First-principles data

formula & space group & system & experiment & functional & remark & mean atomic volume [Å^3/atom] \\
\hline
TiMg2GeO6 & R3 & +0.5% uniaxial strain along [0001] & - & MACE-MPA-0+D3(BJ) (machine-learned potential) & - & 10.1 \\
Sn2Ge3Pb3 & Pm & - & - & SevenNet-0 (machine-learned potential) & - & 34.7 \\
MnLi2F6 & P42/mnm & -0.8% biaxial strain in the (001) plane & unstrained MnLi2F6 (P-3m1): volume = 10.44 Å³/atom (diffraction) & MACE-MPA-0 (machine-learned potential) & - & 10.8 \\
SnSb2Se2Te2 & R-3m & -0.8% biaxial strain in the (0001) plane & - & PET-OMat-S (machine-learned potential) & - & 28.7 \\
AgNiPd2 & F-43m & at 10 GPa & - & PBE & - & 14.2 \\
HgPbSeTe & P4/mmm & at 6 GPa & - & PET-OMAD-S (machine-learned potential) & - & 25.7 \\
YLa3O6 & Cm & -2% biaxial strain in the (001) plane & - & PET-OMat-S (machine-learned potential) & - & 15.4 \\
ordered Mg0.75Zn0.25Te & P-4m2 & - & - & LDA & - & 31.1 \\
Pb3PSb & P2 & Pmm2 order & - & PET-OMAD-S (machine-learned potential) & doubtful & 33.6 \\
ordered Ta0.5Nb0.5P & C2 & - & - & PET-OMat-S (machine-learned potential) & - & 16.0 \\
rutile RuO2 & - & -1.2% biaxial strain in the (001) plane & unstrained RuO2 (P42/mnm): volume = 10.46 Å³/atom (diffraction) & MACE-MPA-0 (machine-learned potential) & - & 10.8 \\
ordered Sn0.5Ge0.5Se & R-3m & +2.4% uniaxial strain along [11-20] & - & r2SCAN & - & 24.9 \\
Pt4Co2Fe & R-3m & - & - & PET-OMat-S (machine-learned potential) & - & 14.0 \\
SnPb3Te4 & P4/mmm & -1.2% biaxial strain in the (001) plane & - & PET-OMAD-S (machine-learned potential) & - & 32.1 \\
Ga3As2Sb & F222 & I-4m2 order & - & PET-OMat-S (machine-learned potential) & - & 25.8 \\
Zn3O2S & Imm2 & at 12 GPa & - & PBE & - & 13.2 \\